formula  space group  system  theory  remark  calculated min. direct gap [eV]  measured
cubic RbCdF3  Pm-3m  -  GW (G0W0 from PBE)  -  7.859  -
Ir4InLiO8  F-43m, no. 216  -  r2SCAN  doubtful: the gap is so narrow that the bands may be crossed or inverted  0.334  -
ScNbO4  P21  -  HSE06  -  4.112  ScNbO4 (monoclinic wolframite-type, P2/c): band gap 4.8 eV (powder, UV-vis diffuse reflectance)
NbNaO3  R3m, no. 160  +2.4% biaxial strain in the (0001) plane, other dimensions held  GW (G0W0 from PBEsol)  -  5.223  unstrained NbNaO3 (Pbcm): smallest direct gap 4.45 eV (295 K, spectroscopic ellipsometry)
WLa2O6  P212121, no. 19  -1% uniaxial strain along [010]  PBE0@PBE  -  5.878  -
AlGaO3  R3c  -  GW (G0W0 from PBEsol)  -  6.615  AlGaO3 (alloy, R-3c): band gap 6.45 eV (film, XPS energy-loss onset)
ScInZn2O5  P63/mmc, no. 194  -  r2SCAN  -  2.156  -
K2NiF4-type ZrBa2O4  -  +3% uniaxial strain along [110], other dimensions held  RPBE  -  3.119  -
MgCaPI  R3m, no. 160  -  HSE06@PBE  -  3.146  -
Cd6S5Se  Cm  +1% biaxial strain in the (001) plane  PBEsol  -  0.914  -
8H-SiC  -  +1.5% biaxial strain in the (0001) plane, other dimensions held  PBE  -  2.857  unstrained SiC (cubic, F-43m): smallest direct gap 6.0 eV (300 K)
PbZrO3  Amm2  -  r2SCAN  -  3.355  -
TiSnPb2O6  P4mm, no. 99  -  PBEsol  -  2.065  -
cubic TiBaO3  -  on the lattice of PbTiO3  GW (G0W0 from PBE)  -  3.220  unstrained TiBaO3 (Pm-3m): band gap 3.41 eV (thermal gap from high-temperature equilibrium conductivity (above 600 C), conductivity minimum vs PO2)
hexagonal BN  -  at 2 GPa  rev-vdW-DF2  -  3.319  BN (hexagonal (layered), P63/mmc): smallest direct gap 6.42 eV (film, 300 K, photocurrent excitation spectroscopy)
AlGa2InO6  Cm, no. 8  +1% uniaxial strain along [010]  r2SCAN  -  2.963  -